DFT results

DFT (r2SCAN) run on Cu2CdSnSSe3 (Cm), +1% [010] uniaxial strain finished: frequency of the lowest Γ-point optical mode (negative values denote imaginary frequencies) = 50.77 cm⁻¹
hybrid DFT (HSE06) run on Ta2V3Co (R-3m) finished: D(E) averaged from about 0.2 eV below to about 0.2 eV above EF = 0.817 states/eV per atom, Voigt–Reuss–Hill shear modulus = 82.47 GPa, Hill Young's modulus EH = 221.6 GPa, single-crystal elastic constant C11 = 336.4 GPa, single-crystal elastic constant C12 = 181.6 GPa, single-crystal elastic constant C13 = 172.2 GPa
r2SCAN+rVV10 run on GeAs4STe6 (P-3m1), in the GeSb4STe6 lattice finished: mean NN distance = 2.894 Å, average of the 6 shortest interatomic distances from the As site = 2.912 Å
DFT (r2SCAN) run on Ag2CdGeS3Se (Cm) finished: frequency of the lowest Γ-point optical mode (negative values denote imaginary frequencies) = 32.05 cm⁻¹
hybrid DFT (HSE06) run on ordered Mg0.5Zn0.5O (Pmn21), (001) biaxial strain, ε = +1.6% finished: computed Eg^dir = 3.498 eV [observed: Mg0.5Zn0.5O (alloy, P63mc): band gap = 4.5 eV (film)]
LAK run on NbMoW2 (P4/mmm) finished: D(E) averaged from about 0.4 eV below to about 0.4 eV above EF = 0.388 states/eV per atom
DFT (PBEsol) run on In5NAs3Sb (R3m), at 2 GPa finished: V/N = 25.8 Å^3/atom
HISS run on Mg2CdHg2Te5 (R3m) finished: computed Eg^dir = 1.228 eV, directional harmonic mean hole mass ⟨1/mh*⟩⁻¹ = 0.223 mₑ
hybrid DFT (HSE06) run on ZnCdSe2 (P-4m2) (remark: without LO-TO splitting) finished: highest optical phonon frequency at Γ = 219 cm⁻¹
hybrid DFT (HSE06) run on Sn2PtS6 (P-31m) finished: computed E_gap = 2.40 eV
SevenNet-0+D3(BJ) (machine-learned potential) run on ZnAlAsSe (R3m) finished: V/N = 22.6 Å^3/atom
TM run on BaAu3B2 (P6/mmm) finished: computed E_gap = 0.00 eV
DFT (PBEsol) run on LaO2 (I41/amd) finished: V/N = 20.1 Å^3/atom
N12-SX run on Ba3SiO (Imma) finished: computed E_gap = 0.28 eV [observed: Ba3SiO (orthorhombic inverse perovskite, Pnma): band gap = 0.62 eV (ceramic, 300 K, diffuse reflectance)]
DFT (r2SCAN) run on YBi3O4Se2 (Amm2) finished: longest Se–neighbour distance in the first coordination sphere = 3.870 Å
GAM run on TiTaGaC (P-3m1), +3% biaxial (0001) strain at constant perpendicular cell length finished: computed E_gap = 0.00 eV